Calculated properties

ZnIn$_{2}$Br$_{4}$ in P2$_{1}$; DFT (PBE); computed least direct gap: 2.90 eV
ThCoGa$_{4}$ in Cmcm; r2SCAN meta-GGA; volume: 17.6 Å³ per atom
BaSi6ON8 in Imm2; r2SCAN meta-GGA; density: 3.77 g/cm³; energy above competing phases: -9 meV/atom; cohesive energy: 5.99 eV/atom
(H$_{3}$O)Cl·H$_{2}$O in P1; optB86b-vdW; net moment: 0.00 μB per atom
Ag2Cr3(P2S6)S4 in C2; r2SCAN+rVV10 (remark: the magnetic order is undecided); largest atomic moment: 2.66 μB; magnetisation: 0.07 T; lead of parallel spins over the best other order: -16 meV per magnetic atom
Th$_{4}$Ni$_{3}$Ir in P2$_{1}$/m, no spin; r2SCAN meta-GGA; volume: 22.0 Å³ per atom
Ag$_{3}$TaTe$_{4}$ in P-43m; HSE06 hybrid DFT; computed least direct gap: 2.28 eV
Tl$_{2}$Sn$_{2}$Te$_{3}$ in I2$_{1}$3; r2SCAN+rVV10; density: 7.27 g/cm³; energy above competing phases: 54 meV/atom; cohesive energy: 2.99 eV/atom
Na$_{3}$CO$_{2}$I$_{3}$ in C2/m; DFT (PBE); net moment: 0.00 μB per atom
Ta$_{12}$Os$_{4}$PdSe$_{2}$ in I4/mmm; r2SCAN+rVV10; volume: 17.3 Å³ per atom
FeCoRhZn in F-43m; r2SCAN meta-GGA; net moment: 1.21 μB per atom
YHg$_{2}$ in I4/mmm; r2SCAN meta-GGA; shear modulus: 23 GPa; Young's modulus: 63 GPa
AlSbI$_{6}$ in C2/m; r2SCAN+D4; volume: 43.8 Å³ per atom [experimental value: volume = 43.04 Å³/atom (diffraction)]
orthorhombic copper germanate in Pmma; r2SCAN meta-GGA; largest atomic moment: 0.69 μB; magnetisation: 0.00 T; lead of parallel spins over the best other order: -26 meV per magnetic atom
CsErCdTe$_{3}$ in Cmcm; r2SCAN meta-GGA; density: 5.81 g/cm³; energy above competing phases: -16 meV/atom [experimental value: density = 6.016 g/cm³ (orthorhombic, calculated from X-ray cell)]
CoSn(BO$_{3}$)$_{2}$ in R-3; r2SCAN+rVV10; volume: 9.5 Å³ per atom